First-principles data

hybrid DFT (HSE06) predicts that SrIrO<sub>3</sub> in Imma, #74 has a calculated VBM–CBM gap of 0.0 eV. As measured, SrIrO3 (Pnma) has a band gap of 0 eV (a metal, no gap). LAK predicts that Ni<sub>3</sub>CuAl<sub>4</sub> in P4/mmm, #123 (remark: doubtful: it includes the strain energy of another functional's geometry) has an enthalpy of formation of -0.5 eV atom⁻¹. PET-MAD-S 1.6 (machine-learned potential) predicts that Cu<sub>2</sub>PbSTeSe in P2<sub>1</sub>, #4 has a bulk modulus B<sub>0</sub> of 53 GPa. DFT (PBEsol) predicts that SnCuP in P-62m, #189 (remark: without LO-TO splitting) has a top zone-centre optical mode of 226 cm-1.